First-principles data

MnP-type PdSi (biaxially strained by -2% in the (001) plane) was studied in PET-OMAD-S (machine-learned potential), where its average volume per atom equals 14 Å3/atom. Experimentally, unstrained PdSi (Pnma) has a volume of 14.51 Å³/atom (diffraction). rhombohedral B₂PSb (R3m) (biaxially strained by +3% in the (11-20) plane) was studied in r²SCAN, where its average volume per atom equals 16 Å3/atom.